Task: estimate the DFT-PBEsol result for a (100) slab of Hf2ZrNbN4 (No. 119) (11.2 Å thick).
Answer: vacuum work function 2.52 eV

Task: estimate the SOGGA result for CsMnBr3 (No. 194) (remark: not the ground state).
Answer: cell volume per atom 31.1 Å³/atom
Measurements on CsMnBr3 (P63/mmc) find a volume of 32.76 Å³/atom (diffraction).

Q: What does CAM-B3LYP give for Te_Se (site 4 of 4) in SnGe3Se8 (No. 5) (on 1 of 24 sublattice sites)?
A: The calculated max. energy gap near EF is 4.928 eV and the calculated HOMO-LUMO gap is 4.928 eV.

Q: What does HSEsol give for a sheet of h-BN (P63/mmc) (5 layers)?
A: The IP is 6.68 eV.

Task: estimate the DFT-HSE06 result for a (100) slab of Sc3Ir2Cu (No. 65) (6.8 Å thick).
Answer: vacuum work function 3.67 eV

Task: estimate the r²SCAN+SOC result for the (110) surface of Hf3RuPd2 (P4/mmm) (9.0 Å film) (remark: doubtful: it includes the strain energy of another functional's geometry).
Answer: E_surf 1.72 J m-2

Q: What does HSE12s give for V7Sn (I4/mmm)?
A: The density of states within about 0.2 eV of the Fermi energy is 0.841 states/eV per atom.

Q: What does r²SCAN+rVV10 give for In_Cr in Cr3Si (No. 223) (on 1 of 24 sublattice sites)?
A: The energy of substitution is 3.75 eV.

Task: estimate the MACE-MPA-0 (machine-learned potential) result for O_i^{0} in AlB2-type UB2 (supercell size: 36 atoms, chemical potential limit: U-rich) (remark: doubtful).
Answer: ΔEf -0.40 eV

Task: estimate the DFT-r2SCAN result for InScO3 (No. 160).
Answer: cell volume per atom 12.9 Å³/atom

Task: estimate the DFT-HSE06 result for Sn_In in antiperovskite Sc3InN (No. 221) (on 1 of 7 sublattice sites).
Answer: density of states within about 0.4 eV of the Fermi energy 0.405 states/eV per atom

Task: estimate the DFT-r2SCAN result for Bi_Sn in Sr2Rh3Sn (No. 166) (on 1 of 4 sublattice sites).
Answer: density of states within about 0.4 eV of the Fermi energy 0.581 states/eV per atom

Task: estimate the r²SCAN+SOC result for the (111) surface of Ti6In2N (Fm-3m) (4.8 Å film).
Answer: vacuum work function 4.61 eV

Task: estimate the DFT-HSE06 result for AlYO3 (No. 12).
Answer: crystallographic density Dx 4.388 g/cm³, mean distance to the closest neighbouring atom 1.861 Å, a 12.61 Å, length of lattice vector b 3.224 Å, unit-cell parameter c 6.191 Å and β (conventional cell) 99.64 °
When AlYO3 (perovskite, Pnma) is measured, the density is 5.35 g/cm³ (from unit-cell volume).

Task: estimate the r²SCAN+SOC result for Ta4W5 (I4/mmm).
Answer: calculated band gap Eg 0.00 eV

Q: What does PET-OMat-S (machine-learned potential) give for Cu_Rh^{0} (next to 1 Cu, 8 Hf and 5 Rh) in Hf5Rh4Cu (No. 123) (40-atom supercell, elemental reference states)?
A: The ΔEf is 1.46 eV.

Q: What does DFT-r2SCAN give for Pt_Au (14-fold site) in BaAu8Zn4 (No. 12) (on 1 of 16 sublattice sites)?
A: The energy of substitution is -0.25 eV.

Q: What does DFT-HSE06 give for Ag_Mg (site 2 of 2) in Mg2Zn5S7 (No. 160) (on 1 of 6 sublattice sites)?
A: The calculated max. energy gap near EF is 3.311 eV and the calculated HOMO-LUMO gap is 0.000 eV.

Q: What does MVS give for the (11-20) surface of AlSiCN (P3m1) (9.3 Å film)?
A: The IP is 5.59 eV.

Task: estimate the DFT-r2SCAN result for Pb_In (next to 1 As and 3 P) in In2GaP2As (No. 8) (on 1 of 12 sublattice sites) (remark: doubtful).
Answer: total magnetic moment per cell 0.223 Bohr magnetons and largest local spin magnetic moment μ_spin 0.029 Bohr magnetons

Q: What does DFT-r2SCAN give for YZnNiGe2 (No. 119)?
A: The enthalpy of formation is -0.60 eV per atom.

Q: What does DFT-PBEsol give for a (10-11) slab of Hf6Zn7 (No. 166) (8.8 Å thick)?
A: The density of states within about 0.2 eV of the Fermi energy is 0.988 states/eV per atom.

Q: What does DFT-HSE06 give for a (100) slab of orthorhombic TiPd martensite (6.8 Å thick)?
A: The density of states within about 0.2 eV of the Fermi energy is 0.919 states/eV per atom.

Q: What does DFT-r2SCAN give for Mn3Ga2Al2 (C2/m)?
A: The net magnetization is 1.21 μB per atom.

Task: estimate the MACE-MPA-0 (machine-learned potential) result for Fe_Pt (next to 3 Ca, 3 In, 1 La and 4 Pt) in CaLaPt4In2 (No. 187) (on 1 of 16 sublattice sites).
Answer: energy of substitution 1.81 eV

Q: What does PBEsol+DMFT give for Co2AgCu2 (No. 156)?
A: The largest paramagnetic-state d-shell local moment at long times is 1.164 Bohr magnetons and the largest unscreened (instantaneous) d-shell local moment is 1.726 Bohr magnetons.

Q: What does OFR2 give for Ga_i^{0} in La8AgGa2 (No. 2) (supercell of 33 atoms) (remark: doubtful: the average over energy may be far from the value at the Fermi level itself, and can even change the other way)?
A: The density of states within about 0.4 eV of the Fermi energy is 1.052 states/eV per atom.

Q: What does DFT-PBEsol give for HfWAg (No. 129)?
A: The density of states within about 0.4 eV of the Fermi energy is 0.468 states/eV per atom.

Q: What does DFT-PBEsol give for Xe_i^{0} in SrAg2Al3 (No. 191) (supercell of 36 atoms)?
A: The density of states within about 0.4 eV of the Fermi energy is 0.300 states/eV per atom.

Task: estimate the BEEF-vdW result for Vac_S^{0} (site 6 of 7) in TaW3S7Se (No. 6) (24-atom supercell, elemental reference states) (remark: doubtful: it includes the strain energy of another functional's geometry).
Answer: ΔEf 3.12 eV

Task: estimate the DFT-r2SCAN result for Ta_V in BaRuV2O8 (No. 164) (on 1 of 6 sublattice sites) (remark: doubtful: the average over energy may be far from the value at the Fermi level itself, and can even change the other way).
Answer: density of states within about 0.4 eV of the Fermi energy 0.191 states/eV per atom and spin polarization near EF -98.45 %

Task: estimate the DFT (LDA) result for CuPtSb (No. 64).
Answer: density of states within about 0.4 eV of the Fermi energy 0.378 states/eV per atom